DFT results

At the PW91 level, a (0001)-oriented hcp Cd surface (10.6 Å film) shows a calculated band-gap energy of 0.00 eV. In the lab, bulk Cd (P63/mmc) shows a band gap of 0 eV (a metal, no gap).
According to rev-vdW-DF2, a sheet of PS₃Zn in C2/m (2 layers) has an electron affinity χ of 3.91 eV.
According to PBE, a neutral B vacancy in AlB2-type TaB2 in P6/mmm (under +0.75% of biaxial strain in the (0001) plane, 24-atom cell) has an average outward displacement of the defect's nearest neighbors of -0.012 Å and a maximum atomic displacement in the host lattice of 0.031 Å.
According to PBE, a (001)-oriented HfSi₄Ti surface in P2/c (4.2 Å film) (remark: doubtful) has a density of states within about 0.2 eV of the Fermi energy of 0.417 states/eV per atom.
According to PBEsol, the (11-20) surface of CaCuP in P63/mmc (6.0 Å film) has a calculated band-gap energy of 0.50 eV. Measurements on CaCuP (hexagonal, planar Cu-P sheets, P63/mmc) find an optical gap of 2.5 eV (film, optical transmission and reflection).
According to PBEsol, a Mo_Ti× center (site 2 of 2) in C₃Mo₂Ti₂ in R3m (28-atom cell, from the pure elements) has a defect formation enthalpy ΔHf of 0.90 eV.
At the PBEsol level, a (110) film of RuSc (about 9 Å thick, with Nb for the outermost Sc) shows an E_vac − EF of 4.65 eV.
According to PBE, a (001)-oriented ReSTe surface in F4̄3m (15.0 Å film) has an E_vac − EF of 4.48 eV.
According to r2SCAN+D3(BJ)-ATM, a v_Al× center (site 3 of 3) in Al₃AsGa₃Sb₅ in P1 (24-atom cell, from the pure elements) (remark: doubtful) has a defect formation enthalpy ΔHf of 2.44 eV.
At the revPBE level, BaO₂Sr in P4/mmm shows a volume per atom of 20.4 A^3/atom.
At the MACE-MPA-0 (machine-learned potential) level, a v_Si× center (site 2 of 5) in C₆Si₅Sn in P3m1 (48-atom cell, from the pure elements) shows a defect formation enthalpy ΔHf of 5.81 eV.
At the r²SCAN level, a (101̄0)-oriented AlCu₂InO₄ surface in P3̄m1 (13.3 Å film) shows a mean distance to the closest neighbouring atom of 1.886 Å, a slab thickness between the outermost nuclei of 13.14 Å and a shortest interatomic distance of 1.817 Å.
At the RPBE level, the (101) surface of RhPb2 in I4/mcm (11.0 Å film) shows a density of states within about 0.2 eV of the Fermi energy of 0.632 states/eV per atom.
At the LDA level, a (010)-oriented Ge₂Sb₂Te₅ surface in Cm (6.1 Å film) (remark: doubtful: it includes the strain energy of another functional's geometry) shows an E_surf of 0.21 J m⁻².
At the PBEsol level, a (112̄0)-oriented Li₂Si surface in R3̄m (8.6 Å film) shows an E_vac − EF of 3.28 eV.
At the HSE06@PBE level, a (111) film of CaCl₂ (about 8 Å thick, with F for the outermost Cl) shows a VBM depth below vacuum of 7.71 eV.
At the HSE06 level, a (110)-oriented zinc-blende CdS surface (6.2 Å film) shows a VBM depth below vacuum of 6.48 eV. Experiment gives CdS (phase not stated) an ionisation energy of 6.7 eV (single crystal, (110) face, 1x1 surface).
At the PBE level, the (110) surface of TiSi in Fm-3m (10.7 Å film) shows an E_vac − EF of 4.21 eV.
According to r²SCAN, a Hᵢ× center in MoSe₄W in P6̄m2 (24-atom cell) (remark: doubtful) has a total magnetization of the cell of 0.312 Bohr magnetons and a largest local magnetic moment (spin contribution) of 0.074 Bohr magnetons.
According to HSE06@PBE, a sheet of AsO₄P in Pnma (1 layer) has a VBM depth below vacuum of 10.03 eV.
According to PBEsol, GeSiTi in P2/c has a shortest interatomic distance of 2.490 Å.
According to PET-OMAD-S (machine-learned potential), MoN₂W in P3m1 has a second-order elastic constant C44 of 56.98 GPa.
According to PBE+D3, the (11-20) surface of GaAlSb2 in R3m (4.3 Å film) has a VBM depth below vacuum of 4.96 eV.
At the LDA level, a sheet of Ga2TeSe in R3m (1 layer) shows an energy of cleavage of 0.16 J m⁻².